Simulation summary

[PET-OMat-S (machine-learned potential)] Tl2CrMnCl6 (P4/mmm): elastic stiffness coefficient c44 = 15.25 GPa
[DFT (PBEsol)] Pd3Ir (Pm-3m): mean atomic volume = 14.3 Å³ per atom
[SCAN] Ru3Sb (Pmmn) (remark: doubtful: it includes the strain energy of another functional's geometry): E_form = 0.18 eV/atom
[DFT (PBE)] cadmium antimonide (CdSb) (Pbca): mean atomic volume = 30.4 Å³ per atom; vs lab value: volume = 28.46 Å³/atom (diffraction)